Computed values

non-SCC DFTB (tight binding) run on low quartz (silica) finished: average volume per atom = 12 Å³/atom; vs experiment: volume 12.62 Å³/atom (diffraction)